Formula, Method, C44 [GPa], Polycrystalline Poisson's ratio ν (Hill average), Longitudinal acoustic velocity (polycrystalline average) [km/s], v_t (polycrystal) [km/s], θ_D from elastic constants [K], experimental value
trigonal magnesium bismuthide, DFT-PBEsol, 13.82, 0.330, 3.210, 1.619, 178.9, "longitudinal speed of sound = 3.12 km/s (polycrystal, resonant ultrasound spectroscopy), transverse speed of sound = 1.52 km/s, Debye temperature = 175 K (single crystal, calorimetric, T^3 term of low-temperature heat capacity)"